NaTl-type GaLi by PET-OMAD-S (machine-learned potential) => mean atomic volume 14.6 Å³ per atom [measured: volume 14.54 Å³/atom (diffraction)]
NiSi3P4 (I-42m), +1% biaxial strain in the (001) plane by DFT-PBEsol => mean atomic volume 17.4 Å³ per atom [measured: unstrained NiSi3P4 (I-42m): volume 17.22 Å³/atom (diffraction)]
intermetallic TaTiRu$_{2}$ (#123) by MACE-MPA-0 (machine-learned potential) => mean atomic volume 15.2 Å³ per atom
AlB2-type tantalum diboride (#191) by DFT-PBE => mean atomic volume 9.2 Å³ per atom [measured: volume 8.98 Å³/atom (diffraction)]
intermetallic Al$_{3}$Pt (#223) by DFT-PBEsol => mean atomic volume 15.1 Å³ per atom
kotulskite (palladium monotelluride), -1.5% biaxial strain in the (0001) plane by MACE-MPA-0 (machine-learned potential) => mean atomic volume 22.2 Å³ per atom [measured: unstrained PdTe (P63/mmc): volume 21.17 Å³/atom (diffraction)]
antiperovskite InSc$_{3}$N by DFT-PBE => mean atomic volume 17.9 Å³ per atom [measured: volume 17.60 Å³/atom (diffraction)]
Al$_{2}$AsN (#115) by DFT (LDA) => mean atomic volume 15.2 Å³ per atom